Computed values

TaNb2Mo5 (space group I4/mmm)
functional: r²SCAN+SOC
energy of formation: -0.1 eV per atom

SrMgTl2Cl6 (space group R-3)
functional: GGA-PBEsol
elastic Debye temperature: 154.8 K

delafossite PdCoO2 (space group R-3m), +0.8% isotropic strain within the (10-10) plane
functional: LDA
calculated band gap: 0.0 eV
observed: unstrained PdCoO2 (delafossite, R-3m): band gap 0 eV (metallic, no gap)

Zn3CdO2S2 (space group C2), +1% isotropic strain within the (001) plane
functional: r²SCAN
lowest optical phonon at the zone centre (negative if imaginary): 80.62 cm⁻¹
mean electronic relative permittivity: 5.403
long-wavelength refractive index (mean over directions): 2.324

CuAgAl2O4 (space group I-4)
functional: vdW-DF2
density of states within about 0.4 eV of the Fermi level: 0.559 states/eV per atom

TaCu5 (space group P-62m)
functional: r²SCAN+SOC
density of states within about 0.2 eV of the Fermi level: 0.398 states/eV per atom

BaLu3 (space group P4/mmm)
functional: BEEF-vdW
density of states within about 0.2 eV of the Fermi level: 1.736 states/eV per atom
mean Fermi velocity: 2.237 10⁵ m/s
shear modulus (Hill average): 13.98 GPa
Young's modulus (Hill average): 35.97 GPa
elastic constant C11: 58.67 GPa
elastic constant C12: 1.94 GPa

NiSnO2 (space group P63/mmc)
functional: MVS
remark: not the ground state
calculated band gap: 0.0 eV

Sr4CdHgAs4 (space group Cm), +0.5% isotropic strain within the (001) plane
functional: r²SCAN
remark: without LO-TO splitting
top optical phonon: 175 cm⁻¹

Rb2CdF2Br2 (space group I4/mmm)
functional: GGA-PBEsol
remark: without LO-TO splitting
top optical phonon: 264 cm⁻¹

Pb2HfGeN4 (space group Cm), with the lattice vectors of Sn2HfGeN4
functional: GGA-PBEsol
remark: without LO-TO splitting
top optical phonon: 839 cm⁻¹

Cu2Ga2Se3S (space group C2)
functional: GGA-PBEsol
remark: without LO-TO splitting
top optical phonon: 322 cm⁻¹

ZnMoS4 (space group P2/c)
functional: GGA-PBEsol
bulk modulus: 25 GPa

B20 PtAl (space group P213)
functional: MACE-MPA-0 (machine-learned potential)
volume: 15 Å³ per atom

Mg3Rh2PtIn3 (space group P-62m)
functional: MS2
volume: 17 Å³ per atom

chalcopyrite MgGeP2
functional: MACE-MPA-0 (machine-learned potential)
remark: without LO-TO splitting
top optical phonon: 340 cm⁻¹

Mg2SnSiN4 (space group I-42m)
functional: r²SCAN
remark: without LO-TO splitting
top optical phonon: 780 cm⁻¹

RhZnCu4 (space group F-43m)
functional: LAK
volume: 13 Å³ per atom

TiNi4 (space group I4/m)
functional: EAM (force field)
bulk modulus: 153 GPa

NiPt5Co2 (space group I4/mmm)
functional: OFR2
remark: doubtful: it includes the strain energy of another functional's geometry
energy of formation: -0.1 eV per atom

zinc blende MgSe (space group F-43m)
functional: r²SCAN
lattice constant a: 5.939 Å
density: 3.275 g/cm³
mean distance to the nearest neighbour: 2.572 Å
shortest distance from Mg to its first shell of neighbours: 2.572 Å
longest distance from Mg to its first shell of neighbours: 2.572 Å
observed: MgSe (rock salt, Fm-3m): density 4.21 g/cm³

Li3UO4 (space group I4/mmm)
functional: PET-OMat-S (machine-learned potential)
volume: 11 Å³ per atom

ScNb2Mn3 (space group P4/mmm)
functional: MS-PBEl
remark: doubtful: it relaxed to a cell whose proportions differ from the given one's by over 8%
volume: 16 Å³ per atom

ScNbMoGa (space group P4mm), +1% isotropic strain within the (110) plane
functional: r²SCAN
lowest optical phonon at the zone centre (negative if imaginary): 106.0 cm⁻¹